RhBiS in P213 by B1WC => theoretical Eg^dir 1.499 eV
monoclinic Sr4HfPbO8 (strontium hafnium lead oxide) in P2/m by HSE06 => theoretical Eg^dir 3.537 eV
orthorhombic Ca2PdO4 (calcium palladium oxide) in Cmmm by M06-SX => theoretical Eg^dir 3.650 eV
monoclinic RbNaCdO2 (rubidium sodium cadmium oxide) in C2/m by B3LYP => theoretical Eg^dir 2.743 eV, Voigt–Reuss–Hill shear modulus 17.80 GPa, VRH-averaged elastic modulus E 45.95 GPa, Poisson's ratio (Voigt–Reuss–Hill average) 0.290, polycrystalline longitudinal sound velocity 3.655 km s⁻¹, transverse acoustic velocity vT in polycrystalline form 1.986 km s⁻¹
cubic SrCaSc4O8 (strontium calcium scandium oxide) in F-43m by r²SCANh => theoretical Eg^dir 5.475 eV
GaAlN2 in R3m, at 4 GPa by PBEsol => theoretical Eg^dir 2.781 eV
Mg4SnZnO6 in C2/m by HSE06 => theoretical Eg^dir 2.037 eV
stannite-type CdCu2SiTe4, +2% isotropic strain within the (110) plane by HSE06 => theoretical Eg^dir 1.127 eV, E(ε) − E(0) 6.522 meV/atom, mean in-plane normal stress in the tension-positive convention 1.813 GPa
2H-cuprous aluminate by PBEsol => theoretical Eg^dir 2.493 eV
rhombohedral BeZn3S4 (beryllium zinc sulfide) in R3m by HSE06 => theoretical Eg^dir 3.832 eV
orthorhombic K2Li2SnTe4 (potassium lithium tin telluride) in Fmm2, +3.6% equibiaxial strain in (001), other strain components zero by HISS => theoretical Eg^dir 2.318 eV
orthorhombic PbGe3O8 in Cmmm by HLE17 => theoretical Eg^dir 0.581 eV
rhombohedral ordered AlAs0.8Sb0.2 in R3m by HISS+SOC => theoretical Eg^dir 1.782 eV, directionally averaged hole effective mass (harmonic mean) 0.274 m0
orthorhombic SrZnO2 (strontium zinc oxide) in Pnma, P = 12 GPa by r2SCAN => theoretical Eg^dir 2.833 eV [measured: SrZnO2 (Pnma): band gap 3.95 eV (nanostructure, optical absorption edge)]
tetragonal Si4C3Ge in I-42m, P = 5 GPa by r²SCAN0 => theoretical Eg^dir 1.573 eV
tetragonal ZrBa2GeO6 in P4/mmm by HSE06 => theoretical Eg^dir 3.757 eV